Calculated properties

Within WC, a SrScCuTe₃(110) slab (space group #63) (4.0 Å film) is found to have an electron affinity of 3.71 eV.
Within HSE06+D3, a 2D sheet of HfTiS₄ (space group #12) (2 layers) is found to have an electron affinity of 5.41 eV.
Zn substituting for B in a sheet of UB2O6 (1 in 6) was studied in PBEsol (remark: doubtful), where its electron affinity equals 7.61 eV.
Within r²SCAN, a LiNd₂O₃H(010) slab (space group #71) (7.3 Å film) is found to have an electron affinity of 2.76 eV.
Within PBEsol, the (100) surface of Sr5SSe4 (space group I4/mmm) (4.4 Å film) is found to have an electron affinity of 2.12 eV.
Within PBEsol, a BaYNO(100) slab (space group #29) (10.7 Å film) is found to have an electron affinity of 1.47 eV.
Within PBEsol, a (11-20) film of K2CuCoH6 (about 11 Å thick (on the ordered crystal's own axes)) is found to have an electron affinity of 2.13 eV.
Within r²SCAN, an AgMnBr₃(110) slab (space group #12) (11.5 Å film) is found to have an electron affinity of 3.92 eV.
A neutral sulfur monovacancy (site 2 of 9) in a sheet of HfSn₄S₉Se (30-atom cell) was studied in HSE06, where its electron affinity equals 4.97 eV.
a Sr₄CaS₅(100) slab (space group #139) (6.3 Å film) was studied in BLYP, where its electron affinity equals 2.31 eV.
Within r²SCAN+D4, the (11-20) surface of K2Hg2AsSb (space group P3m1) (9.3 Å film) is found to have an electron affinity of 2.98 eV.
Within PBE0@PBE, a Ba₂TlPCl₂(112̄0) slab (space group #187) (4.4 Å film) is found to have an electron affinity of 1.89 eV.
a RbBaBr₃(100) slab (space group #59) (4.9 Å film) was studied in HSE12s, where its electron affinity equals 2.15 eV.
A 2D sheet of Ga₄SeS₃ (space group #12) (1 layer) was studied in r²SCAN+D3(BJ), where its electron affinity equals 3.51 eV.
A 2D sheet of LiCrBr₄ (space group #10) (2 layers) was studied in LDA+U, where its electron affinity equals 5.69 eV.
As measured, GeS (Pnma) has an electron affinity of 4.11 eV (photoemission ionisation energy minus band gap). A 2D sheet of GeS (space group #156) (3 layers) was studied in LDA (remark: doubtful), where its electron affinity equals 5.71 eV.
Within TASK, a CdSn₄Te₅(110) slab (space group #79) (7.0 Å film) is found to have an electron affinity of 3.31 eV.
a SrGeN₂(001) slab (space group #14) (13.1 Å film) was studied in SCAN+rVV10, where its electron affinity equals 1.59 eV.
A 2D sheet of CrPS₃Te (space group #12) (1 layer) was studied in HISS, where its electron affinity equals 4.77 eV.
an In₃PAs₂(100) slab (space group #44) (6.4 Å film) was studied in PBEsol, where its electron affinity equals 4.60 eV.
a Sn₂NiF₆(101̄0) slab (space group #147) (10.1 Å film) was studied in PBEsol, where its electron affinity equals 4.58 eV.
a KAlS₂(001) slab (space group #15) (7.6 Å film) was studied in HSE06, where its electron affinity equals 2.18 eV.
The (11-20) surface of Ga3N2P (space group P3m1) (8.5 Å film) was studied in PBEsol, where its electron affinity equals 4.46 eV.
A 2D sheet of PdGeS₃ was studied in MGGAC (remark: doubtful: this method may have relaxed the cell to another structure than the given one), where its electron affinity equals 4.66 eV.